DFT results

At the vdW-DF-cx level, YAlO3 (yttrium monoaluminate) [R-3, No. 148] (+1.5% (0001) biaxial strain) shows a calculated lowest direct bandgap of 4.787 eV.
At the LDA level, Si3Sn [P-4m2] (+1.6% biaxial strain in the (001) plane, other dimensions held) shows a frequency of the lowest Γ-point optical mode (negative values denote imaginary frequencies) of 97.17 cm^-1.
According to LDA (VWN), Al3P2As [P3m1, No. 156] (uniaxial strain ε = +1% along [0001]) has a calculated E_gap of 1.5 eV.
At the MACE-MPA-0 (machine-learned potential) level, the lanthanum iridium germanide LaIr3Ge2 [P6/mmm, No. 191] (uniaxial strain ε = +3% along [1-100]) (remark: without LO-TO splitting) shows a highest-frequency Γ mode without LO–TO splitting of 227 cm^-1.
At the PBEsol level, the scandium tin niobium oxide ScSn2NbO6 [P4/mmm, No. 123] (remark: doubtful) shows a hole eff. mass (directional harmonic avg.) of 0.391 mₑ.
According to MACE-MPA-0 (machine-learned potential), TaNbO5 [Pm] (-1.5% uniaxial strain along [001]) has a cell volume per atom of 14 Å^3/atom.
In the lab, TiO2 (rutile, P42/mnm) shows a highest zone-centre phonon of 826 cm⁻¹ (Raman). According to SevenNet-0 (machine-learned potential), baddeleyite titanium(IV) oxide (remark: without LO-TO splitting) has a highest-frequency Γ mode without LO–TO splitting of 751 cm^-1.
According to PBE+D3(BJ), Bi2Sb2S3Te3 [Cm, No. 8] (biaxially strained by +2% in the (010) plane, cell otherwise fixed) has an average electron effective mass of 0.18 mₑ.
At the PBEsol level, the Sr-Li-Sn compound SrLiSn [P63/mmc, No. 194] shows a density of states N(E) averaged over approximately EF ± 0.4 eV of 0.227 states/eV per atom.
At the PBEsol level, the titanium manganese indium arsenide Ti3Mn3InAs [Amm2, No. 38] (remark: doubtful) shows a formation enthalpy of -0.1 eV/atom.
At the LAK level, CuAl2-type RhZr2 (-1.5% (001) biaxial strain) shows a density of states N(E) averaged over approximately EF ± 0.2 eV of 1.146 states/eV per atom.
In experiments on PbS (Fm-3m), the volume is 25.91 Å³/atom (150 K, diffraction). According to optB88-vdW, galena (lead monosulfide) has a cell volume per atom of 27 Å^3/atom.